| Formula | Space group | Functional | Atomic volume [A^3/atom] | observed |
|---|---|---|---|---|
| Sc6SiS5 | No. 12 | r2SCAN | 18.2 | - |
| orthorhombic silver sulphate | - | r2SCAN | 13.7 | volume 13.40 Å³/atom (diffraction) |